When FeRh3Ga4 in Im-3m, no. 229 is calculated with PBEsol, the density is 10.29 g/cm3, the formation energy with respect to competing phases is 23 meV/atom and the electronic density of states at the Fermi level N(EF) is 0.28 per eV per atom. When the (10-13) face of HfTiB4 in P6/mmm, no. 191 is calculated with r2SCAN, the γ_surf is 3.49 J/m2. When the (0001) face of CrN2 in P63/mmc, no. 194 (treated as non-magnetic) is calculated with r2SCAN, the γ_surf is 3.23 J/m2. When the (11-23) face of Ba6Mg12Bi11Sb in P31m, no. 157 is calculated with r2SCAN, the γ_surf is 0.47 J/m2. When CaBe2V2O8 in P-3 (temperature: 300) is calculated with Boltzmann equation in PET-MAD, on a structure that the potential relaxed and DFT didn't, the relative coherence contribution to the lattice thermal conductivity at room temperature (BTE, machine-learned potential) is 3.21 %, the fraction of the scattering of heat-carrying phonons arising from four-phonon (4ph) processes at room temperature in a Boltzmann transport calculation with a machine learning interatomic potential (MLIP) is 6.1 %, the cutoff MFP giving half of the total lattice thermal conductivity at room temperature by the BTE with a machine-learned force field is 25.6 nm, the κL along a at room temperature (MLIP, BTE) is 9.08 W/mK, the b-axis lattice thermal conductivity at room temperature (machine-learned interatomic potential, phonon BTE) is 9.08 W/mK and the c-axis lattice thermal conductivity at room temperature from the Boltzmann transport equation with a machine-learned potential is 6.65 W/mK. When Ca2AgNi2V3O12 in P21/c, no. 14 is calculated with r²SCAN+U, the bulk elastic modulus is 99 GPa. When Cs2HgCd4SnSe8 in C2/c, no. 15 is calculated with HSE06, the theoretical band gap Eg is 1.90 eV. We ran r2SCAN on CaLu3CO3 in Pm-3m, no. 221 and found that its lowest plasma energy ħω_p over all polarisations is 4.30 eV, its ratio of the second-largest to the largest principal plasma energy is 1, its integrated solar absorptance A_sol of an optically flat surface is 56 %, its visible light transmittance of a film 200 nm thick is 4 %, its localised surface plasmon Q factor (−ε1/ε2) for 555 nm light is 0.00 and its reflectivity R(λ = 555 nm) is 14 %. When CeTa3Se6 in P6322 is calculated with r2SCAN (remark: the magnetic order is undecided), the net magnetization is 0.00 μ_B/atom. When AgGa5S8 in P-42m, no. 111 is calculated with HSE06, the theoretical band gap Eg is 2.33 eV. When the (102) surface of CoNiBe2 in P4/mmm (no spin) is calculated with r2SCAN, the γ_surf is 3.28 J/m2. When the (100) face of HgGa2O4 in Fd-3m, no. 227 is calculated with r2SCAN, the ionisation energy is 6.06 eV. When W4FeB4 in C2/m, no. 12 is calculated with PBEsol, the heat of formation is -0.47 eV atom⁻¹. We ran r²SCAN+rVV10 on the (100) surface of Cs2NaSbCl6 double perovskite in Fm-3m and found that its γ_surf is 0.24 J/m2. When CoAu2AlO4 in P-3m1, no. 164 is calculated with r2SCAN, the net magnetization is 0.00 μ_B/atom. When Pb2YRuO6 in C2/m, no. 12 is calculated with HSE06, the theoretical Eg^dir is 1.97 eV. We ran r2SCAN on the (10-14) surface of Bi4Ru3IrO14 in R-3m and found that its γ_surf is 1.00 J/m2. We ran HSE06 on double perovskite Sr2InSbO6 and found that its atomic volume is 13.3 Å³/atom. When CuV2O6 in P21/c (temperature: 300) is calculated with r2SCAN (remark: without scattering by spins), the max. principal κL (300 K, BTE, r2SCAN) is 4.84 W/mK, the average lattice thermal conductivity κL at room temperature without isotope scattering (Boltzmann transport equation, r2SCAN) is 3.48 W/mK, the lattice thermal conductivity κa at room temperature from r2SCAN BTE calculations is 4.70 W/mK, the lattice thermal cond. κ_latt ∥ b (T = 300 K, r2SCAN, Boltzmann eq.) is 2.83 W/mK and the lattice contribution to the c-axis thermal conductivity at room temperature from Boltzmann transport theory at the r2SCAN level is 2.88 W/mK. When La3SbO3 in Fmmm, no. 69 is calculated with r2SCAN, the bulk elastic modulus is 61 GPa. When Sb4Te3 in R-3m, no. 166 is calculated with r²SCAN+D4, the density is 6.37 g/cm3, the formation energy with respect to competing phases is 2 meV/atom and the electronic density of states at the Fermi level N(EF) is 0.04 per eV per atom. We ran r²SCAN+rVV10 on Sn3Ge4Si in C2, no. 5 and found that its density is 5.32 g/cm3, its formation energy with respect to competing phases is 38 meV/atom and its cohesive energy (E_coh) is 3.89 eV atom⁻¹. When KCo2As2 in I4/mmm, no. 139 (double counting: fixed, bands: r2scan, kelvin: 600, wavelength: 5000) is calculated with r²SCAN+DMFT at 600 K with no U on the anions and a fixed double counting, the paramagnetic gap from the DMFT optics calculation is 0.0 eV, the DMFT reflectance at 5000 nm is 83 %, the DMFT absorption coefficient at 5000 nm is 27.7 per μm, the optical spectral weight ratio SW_DMFT/SW_band (0.5 eV cutoff) is 97 %, the solar absorptance αs of a planar surface (DMFT) is 55 % and the daylight transmittance of a 10 nm film of the metal from dynamical mean-field theory is 46 %. Experiment gives KCo2As2 (I4/mmm) a band gap of 0 eV (a metal, no gap). We ran r²SCAN+U on brannerite-type ZnV2O6 in C2/m, no. 12 and found that its εs is 19.6. In the lab, ZnV2O6 (C2/m) shows a static permittivity of 14.6 (polycrystal, microwave dielectric measurement).